DFT results

At the r2SCAN+rVV10 level, the cesium sodium manganese chloride Cs<sub>2</sub>NaMnCl<sub>6</sub> (space group I4/mmm, no. 139) shows a volume of 27 Å3/atom.
At the r2SCAN level, AgCo<sub>2</sub>SeCl<sub>3</sub> (space group R-3m, no. 166) (remark: the magnetic order is undecided) shows a magnetization M of 0.0 μB per atom.
At the r2SCAN+U level, the lithium copper cobalt fluoride LiCuCoF<sub>6</sub> (space group Pc, no. 7) shows a volume of 11 Å3/atom.
According to HSE06, CdMnO2 (space group I-42d) has a HSE06 band gap of 1.04 eV.
According to r2SCAN, the titanium cobalt nickel silicide Ti<sub>6</sub>Co<sub>8</sub>Ni<sub>8</sub>Si<sub>7</sub> (space group Fm-3m, no. 225) has a largest local moment of 0.77 μ_B, a magnetization of 0.00 T, a magnitude of the spin polarisation P at the Fermi energy of 0.0 % and an energy gain of the FM state over the most stable alternative spin configuration of -11 meV per magnetic atom.
According to r2SCAN, the magnesium iron hydride Mg<sub>3</sub>Fe<sub>2</sub>H<sub>14</sub> (space group P-4, no. 81) has a theoretical band gap of 2.6 eV.
At the PBE level, delafossite AgCoO2 (space group R-3m) shows a crystal density of 7.34 g/cm³, an energy relative to the most stable decomposition products of -68 meV per atom and an atomisation energy per atom of 4.22 eV atom⁻¹.
According to r2SCAN, the sodium scandium sulfide NaScS<sub>2</sub> (space group R-3m, no. 166) has a volume of 20 Å3/atom.
According to r2SCAN, Si<sub>3</sub>As<sub>4</sub> (space group P-43m, no. 215) has a theoretical smallest direct band-gap energy E<sub>g</sub>,dir of 0.78 eV.
In the lab, AuCl (I41/amd) shows a formation enthalpy of -35 kJ/mol (298 K, thermochemical tables). According to r2SCAN+rVV10, the gold chloride AuCl (space group P2<sub>1</sub>/m, no. 11) has a ΔE<sub>f</sub> of -0.3 eV atom⁻¹.
According to HSEsol, the potassium sodium mercury antimonide KNa<sub>2</sub>Hg<sub>3</sub>Sb<sub>3</sub> (space group P-62m, no. 189) has a theoretical band gap of 0.0 eV.
According to r2SCAN+U, Rb2FeI4 (space group P-1) has a crystal density of 3.82 g/cm³ and an energy relative to the most stable decomposition products of -22 meV per atom.